DFT results

At the DFT (PBE) level, La3ScGe3 [P-6m2] (at 3 GPa) shows a volume of 27.8 Å³ per atom.

At the BLYP+D3 level, monoclinic ordered Cd0.5Mg0.5Cl2 [C2/m] shows a volume of 23.7 Å³ per atom.

At the SCAN level, nickeline (nickel arsenide) [P63/mmc] shows a density of states within about 0.2 eV of the Fermi level of 0.505 states/eV per atom and a mean Fermi velocity of 5.896 10⁵ m/s.

According to DFT (PBE), tetragonal ZrTi2 [I4/mmm] has a density of states at the Fermi level of 1.756 states/eV per atom and a mean Fermi velocity of 2.594 10⁵ m/s.

According to DFT (PBEsol), 2H-silver cobalt oxide ((0001)-plane biaxial strain: +0.75%) has a strain normal to the (0001) plane of -0.471 %.

At the DFT (r2SCAN) level, ZrW4C5 [P-6m2] (on the lattice of NbW4C5) shows a density of states within about 0.2 eV of the Fermi level of 0.304 states/eV per atom.

According to DFT (PBE), BaCrSb2 [I4/mmm] (-0.75% uniaxial strain along [001]) has a volume of 30.4 Å³ per atom.

According to DFT (PBE), hexagonal ZrCrN2 [P-6m2] (remark: doubtful) has a density of states within about 0.2 eV of the Fermi level of 0.460 states/eV per atom.

At the PET-MAD-S 1.6 (machine-learned potential) level, a nanosheet of NbSeI2 (biaxial in-plane strain ε = -2.4%) shows an energy relative to the unstrained cell of 9.920 meV/atom and a mean in-plane stress, positive in tension of -1.464 N/m.

According to DFT (r2SCAN), trigonal HgZn2S3 [P3m1] has a formation energy of -0.68 eV per atom.

According to PET-OMat-S (machine-learned potential), A15 V3Pt [Pm-3n] has a volume of 13.9 Å³ per atom. Experiment gives it a volume of 13.89 Å³/atom (diffraction).

According to DFT (PBE), monoclinic KH2PO3S [Cm] has a hole mass (harmonic mean over directions) of 7.195 m_e.

At the DFT (r2SCAN) level, orthorhombic InGaAlAs3 [Imm2] shows a volume of 24.6 Å³ per atom.

At the DFT (PBE) level, norsethite BaMgC2O6 [R-3c] (4 GPa) shows a hole mass (harmonic mean over directions) of 2.923 m_e.

At the DFT (LDA) level, trigonal MoSeTe [P-3m1] shows a formation energy of -0.48 eV per atom.

At the DFT (PBEsol) level, rhombohedral Ba3Au2 [R-3] (+2% (0001) biaxial strain, out-of-plane dimension fixed) shows a mean distance to the nearest neighbour of 3.282 Å, a shortest distance from Au to its first shell of neighbours of 3.166 Å and a longest distance from Au to its first shell of neighbours of 3.978 Å.

At the DFT (PBE) level, rhombohedral ordered Sc0.75Al0.25N [R-3m] (uniaxial strain ε = -1% along [11-20]) shows a volume of 10.7 Å³ per atom.

At the DFT (PBE) level, LaLuGa2S6 [P4/mmm] (remark: doubtful: it includes the strain energy of another functional's geometry) shows a formation energy of -0.87 eV per atom.

At the DFT (PBE) level, monoclinic Ta3Hf2ZrSb2 [Pm] shows a mean distance from the Zr site to its 14 nearest neighbours of 3.168 Å.

At the vdW-DF-cx level, orthorhombic ordered PbZr0.5Hf0.5O3 [Pmm2] shows a hole mass (harmonic mean over directions) of 0.606 m_e.

According to GFN1-xTB (tight binding), hexagonal gallium arsenide (GaAs) [P63mc] (at the lattice parameters of InAs) has a lowest optical phonon at the zone centre (negative if imaginary) of 55.97 cm⁻¹.

According to DFT (PBE), rhombohedral Re5Ni10In4Sb [R-3m] has a formation energy of 0.33 eV per atom.

According to PET-MAD-S 1.6 (machine-learned potential), TiTaCAl [R3m] (-3% uniaxial strain along [11-20]) has a volume of 13.8 Å³ per atom.

According to Tersoff (force field), rhombohedral ordered Si0.5Ge0.5 [R-3m] ((0001)-plane biaxial strain: -2%) has a lowest optical phonon at the zone centre (negative if imaginary) of 147.8 cm⁻¹.